Simulation summary

| Compound | Symmetry | Case | Method | Remark | Result | experiment |
|---|---|---|---|---|---|---|
| USbBi | P4/nmm | +2.4% biaxial strain in the (001) plane | GGA-PBEsol | - | net moment 0.00 μB/atom | - |
| CsKI₂O₆ | #6 | - | r²SCAN | - | computed smallest direct gap 3.147 eV | - |
| Na₃TeF | #221 | +1.5% (001) biaxial strain, out-of-plane dimension fixed | PBEsol+D3(BJ) | - | mean electron mass 0.23 m_e | - |
| Y₂FeCoGe₄ | #1 | - | SevenNet-0 (machine-learned potential) | - | volume 18.1 Å³/atom | - |
| ZnTe | #181 | -3% (101̄0) biaxial strain, out-of-plane dimension fixed | SG4 | doubtful | mean electron mass 0.07 m_e | unstrained ZnTe (F-43m): electron mass 0.13 m_e |
| C₄H₈N₂S₄ | #12 | - | r2SCAN+D3(BJ) | - | hole mass (harmonic mean over directions) 1.005 m_e | - |
| ScTi₄Mg₅ | #123 | - | PET-OMat-S (machine-learned potential) | - | shear modulus (Hill average) 31.48 GPa; Young's modulus (Hill average) 80.82 GPa; elastic constant C11 111.2 GPa; elastic constant C12 46.00 GPa; elastic constant C13 41.81 GPa; elastic constant C33 85.05 GPa | - |
| γ-Ca2SiO4 | Pnma | - | GGA-PBEsol | - | volume 13.6 Å³/atom | volume 13.72 Å³/atom (diffraction) |
| K2MgCoH6 | P-3m1 | - | MACE-MPA-0 (machine-learned potential) | - | lowest optical phonon at the zone centre (negative if imaginary) 90.35 cm⁻¹ | - |
| FeCl2F6 | R-3 | at 4.5 GPa | r2SCAN+D3(BJ) | - | density of states within about 0.2 eV of the Fermi level 0.561 states/eV per atom; spin polarisation near the Fermi level 99.98 %; largest spin moment on one atom 2.444 μB | - |
| CdTiN2 | I41/amd | - | GGA-PBEsol | - | volume 11.3 Å³/atom | - |
| Hf₆MnAsP | #174 | ferromagnetic configuration | HSE | doubtful | largest spin moment on one atom 2.907 μB | - |
| MgHgBeS₃ | #156 | - | PET-OMAD-S+D3(BJ) (machine-learned potential) | - | volume 19.8 Å³/atom | - |
| Ni₃Ag₃Ga₂ | #47 | - | r²SCAN | - | density 9.615 g/cm³; mean distance to the nearest neighbour 2.606 Å; lattice constant a 3.871 Å; lattice constant b 3.877 Å; lattice constant c 7.354 Å; mean distance from the Ag site to its 12 nearest neighbours 2.715 Å | - |
| Na₂HgGeS₄ | #121 | - | GGA-PBEsol | - | volume 25.0 Å³/atom | - |
| Ca2CuF8 | C2/m | - | SevenNet-l3i5 (machine-learned potential) | - | bulk modulus 63 GPa | - |